With BLYP, we obtain for AsSiTa [P4/nmm] a volume of 17 Å³/atom. In experiments on AsSiTa (P4/nmm), the volume is 16.03 Å³/atom (diffraction).